Computed values

Crystal & Symmetry & Case & Functional & Result & observed \\
\hline
Pb2VTcO6 & P4/mbm, tetragonal & - & r²SCAN+U & magnetization M 0.0 μB per atom & - \\
Cs2AgInBr6 (cesium silver indium bromide) & P4/mmm, tetragonal & - & HSEsol & theoretical minimum vertical gap between the valence and conduction bands 1.58 eV; ρ 4.87 g cm⁻³; decomposition energy (negative if stable) 20 meV/atom & Cs2AgInBr6 (Fm-3m): optical gap = 2.36 eV (powder, diffuse reflectance) \\
SrSi(PO4)2 & C2/m, monoclinic & - & HSE & theoretical minimum vertical gap between the valence and conduction bands 7.63 eV & - \\
LiAlSi2O6 & P1, triclinic & - & r²SCAN & cell volume per atom 15 Å³ per atom & LiAlSi2O6 (C2/c): volume = 9.72 Å³/atom (diffraction) \\
BeB3 & P-43m & no spin & GGA-PBE & shear modulus of elasticity 95 GPa; Young's modulus of elasticity 248 GPa & - \\
Ra2VNF6 & Cmmm, orthorhombic & - & r²SCAN+U & cell volume per atom 26 Å³ per atom & - \\
K2OsTaO6 & R-3m, rhombohedral & - & r²SCAN+rVV10 & ΔHf -2.3 eV/atom & - \\
LiCaAlAs2 & P3m1 & - & HSE & theoretical electronic band gap 1.1 eV & - \\
Bi2CuS3Cl & Cm, monoclinic & - & HSE & theoretical electronic band gap 1.2 eV & - \\
TlNb6S8 & P-6, hexagonal & - & derived from the RPA on formation and cohesion (on PBEsol's orbitals) & formation energy per sulfur atom in the random phase approximation -2.25 eV & - \\
HgGaI3Br & P-1, triclinic & - & optB86b-vdW & ΔHf -0.5 eV/atom & - \\
TaFe4Al8 & I4/mmm, tetragonal & - & r²SCAN & largest site-resolved magnetic moment 1.89 μB; saturation magnetisation μ_0M_s 0.44 T; absolute value of the spin polarization at EF 5 %; energy of the lowest non-ferromagnetic order relative to the ferromagnetic state 21 meV per magnetic atom & - \\